Computed values

[WC] InGaAsSb in Pmm2, Pb substituting for Ga, 1 in 8: calculated gap between the highest occupied and lowest unoccupied levels = 0.000 eV
[revPBE+D3(BJ)] ordered In₀.₅Ga₀.₅As in #156: calculated gap between the highest occupied and lowest unoccupied levels = 0.000 eV
[PBE+D3] BiSbSeTe₂ in #160, lead-for-antimony substitution, 1/7 substitution: calculated gap between the highest occupied and lowest unoccupied levels = 0.000 eV
[PBEsol] cubic antiperovskite Ca₃SnO: calculated gap between the highest occupied and lowest unoccupied levels = 0.000 eV
[PBE] CoSbS (cobalt sulfoantimonide) in #198, neutral sulfur self-interstitial, supercell size: 24 atoms: calculated gap between the highest occupied and lowest unoccupied levels = 0.000 eV, calculated widest gap in the density of states around E_F = 0.208 eV [experiment: undoped CoSbS (Pbca): band gap = 0.69 eV (polycrystal, Arrhenius slope of the intrinsic resistivity above 700 K)]
[PBE0] Ba₃BAsO₃ in #194, neutral interstitial copper atom, supercell size: 32 atoms: calculated gap between the highest occupied and lowest unoccupied levels = 0.000 eV
[r2SCAN] AgGaTe2 in I-42d, Pb substituting for Ga, 1 in 8: calculated gap between the highest occupied and lowest unoccupied levels = 0.000 eV
[LDA] ε-gallium(II) selenide, germanium-for-gallium substitution (site 1 of 2), 1/16 substitution (remark: doubtful: the moment doesn't fit the electron count, so bands are partly filled on this k-mesh): calculated gap between the highest occupied and lowest unoccupied levels = 0.000 eV